| Formula | Symmetry | Functional | Volume [Å³ per atom] | measured |
|---|---|---|---|---|
| MoW₂Te₆ | Cmcm | r2SCAN+rVV10 | 25.7 | - |
| MnBaP₂ | P2₁/m | r2SCAN | 23.4 | - |
| IrFeO₄ | I4₁md | r2SCAN+U | 10.6 | - |
| Sc₄AsP₂ | I4̄2d | r2SCAN | 18.3 | - |
| CuKF₅ | P1̄ | r2SCAN | 13.8 | - |
| WTl₄O₅ | Pc | r2SCAN | 25.4 | - |
| Ti2OsPd | Pm-3m | PBE | 15.3 | - |
| Pt₂SmSi₂ | I4/mmm | PBE | 18.2 | - |
| EuIrSb | I41md | r2SCAN | 25.3 | - |
| barium ferromolybdate | I4/mmm | r2SCAN | 13.2 | Ba2FeMoO6 (Fm-3m): volume = 13.13 Å³/atom (diffraction) |
| MgCo6Si6 | P6/mmm | r2SCAN | 11.6 | - |
| PtRu₃Ta₂Mg₂ | P4₂/mcm | PBE | 15.6 | - |